Computed values

DFT (r2SCAN) run on monoclinic Cu₂CdPbS₃Te [No. 8] finished: incompressibility = 59 GPa
rev-vdW-DF2 run on monoclinic Al₂Ge₂TeSe [No. 10] finished: directional harmonic mean hole mass ⟨1/mh*⟩⁻¹ = 0.243 mₑ
BLYP run on vacancy-ordered double perovskite Cs2SnCl6 [Fm-3m] finished: V/N = 37.2 A^3/atom [measured: volume 30.77 Å³/atom (diffraction)]
DFT (r2SCAN) run on hexagonal Ir₇Pd₂ [No. 189], at the lattice parameters of Ni₇Pd₂ finished: density of states within about 0.2 eV of the Fermi energy = 0.944 states/eV per atom, Hill shear modulus = 219.4 GPa, modulus of elasticity (Hill average) = 603.3 GPa, C11 = 1179 GPa, C12 = 730.6 GPa, C13 = 519.6 GPa
DFT (PBEsol) run on tetragonal HfAg₃ [No. 129] finished: ΔHf = -0.03 eV atom⁻¹
MACE-MPA-0 (machine-learned potential) run on rhombohedral In₂Ga₅N₇ [No. 160] finished: incompressibility = 137 GPa
PBEsol+DMFT run on rhombohedral BaTiP₂ [No. 166] finished: maximum dynamically screened moment of a d shell in the paramagnetic state = 0.000 μ_B, max. d-shell μ_inst = 1.474 μ_B, mass enhancement m*/m = 1.055
HSEsol run on monoclinic ZrTiN₂ [No. 5], (010) plane strained biaxially by -4.5%, remaining dimensions unchanged finished: calculated Eg = 0.00 eV
DFT (PBEsol) run on hexagonal Ca₃N₂ [No. 194] finished: incompressibility = 72 GPa
MACE-MPA-0 (machine-learned potential) run on trigonal Pd₉AuSn₂ [No. 164] finished: C11 = 222.9 GPa, C12 = 126.3 GPa, C13 = 94.18 GPa, C33 = 262.9 GPa, C44 = 18.65 GPa
DFT (r2SCAN) run on α-N [Pa-3] finished: calculated Eg = 7.94 eV [measured: N2 (Pa-3): optical gap 8.5 eV (film, 6 K, VUV absorption)]
PBEsol+SOC run on monoclinic Cr₂Ga₂SeS₅ [No. 8], magnetic moments reversed on every other (001) plane finished: calculated Eg = 0.90 eV
DFT-LDA run on rhombohedral Pb₃SnMgTe₅ [No. 160], [112̄0] axis strained by -3%, remaining dimensions unchanged finished: directional harmonic mean hole mass ⟨1/mh*⟩⁻¹ = 0.115 mₑ
WC run on orthorhombic Hg₃ZnTe₄ [No. 38] finished: V/N = 32.2 A^3/atom
hybrid DFT (HSE06) run on orthorhombic MgVO₃ [No. 63] finished: max. atomic spin moment ms = 1.027 μ_B
PET-MAD-S 1.6 (machine-learned potential) run on rhombohedral Cd₄Mg₃S₆Se [No. 160] finished: C44 = 14.55 GPa, Poisson's ratio (Voigt–Reuss–Hill average) = 0.366, polycrystalline longitudinal elastic wave velocity vl = 4.579 km/s, transverse sound velocity vt of the polycrystalline aggregate = 2.102 km/s, θD^el = 242.1 K
r2SCAN+SOC run on tetragonal Pb₂HfNbO₆ [No. 139] finished: calculated Eg = 0.00 eV
rev-vdW-DF2 run on triclinic As₄SO₇ [No. 2] finished: directional harmonic mean hole mass ⟨1/mh*⟩⁻¹ = 1.679 mₑ
DFT-LDA run on Ti4N3 [I4/mmm] finished: V/N = 10.4 A^3/atom
OFR2 run on Cu2GeAs2 [I-42d] finished: 589 nm reflectivity = 53.01 %, refractive index at a wavelength of 589 nm = 5.109, optical extinction coefficient at a wavelength of 589 nm = 2.484, refractive index at a wavelength of 193 nm = 1.348, optical extinction coefficient at a wavelength of 193 nm = 2.485
DFT (r2SCAN) run on orthorhombic Ni₂Cu₃ [No. 71], +2% biaxial strain parallel to (100) finished: density of states within about 0.2 eV of the Fermi energy = 0.888 states/eV per atom, spin polarization near the Fermi level = -59.62 %, max. atomic spin moment ms = 0.478 μ_B
MACE-MPA-0 (machine-learned potential) run on AgAuIn8 [C222] (remark: without LO-TO splitting) finished: ω_max(Γ) = 132 1/cm
MACE-MPA-0 (machine-learned potential) run on α-Si₃N₄, applied [0001]–[112̄0] shear of +5.4% finished: ΔE vs. the undeformed cell = 12.12 meV per atom, shearing stress (τ) = 6.792 GPa
r2SCAN+D3(BJ) run on monoclinic Te₂O₂SeS [No. 6], (001) plane strained biaxially by +2%, remaining dimensions unchanged finished: strong-absorption onset (α = 10 μm⁻¹) = 2.440 eV, 589 nm reflectivity = 33.46 %, refractive index at a wavelength of 589 nm = 3.733, optical extinction coefficient at a wavelength of 589 nm = 0.199, refractive index at a wavelength of 193 nm = 1.072, optical extinction coefficient at a wavelength of 193 nm = 1.652